According to r²SCAN, orthorhombic Nd$_2$WO$_6$ (neodymium oxytungstate) (space group P2$_1$2$_1$2$_1$, #19) has a volume of 14.2 Å³/atom. Measurements on Nd2WO6 (C2/c) find a volume of 13.86 Å³/atom (diffraction).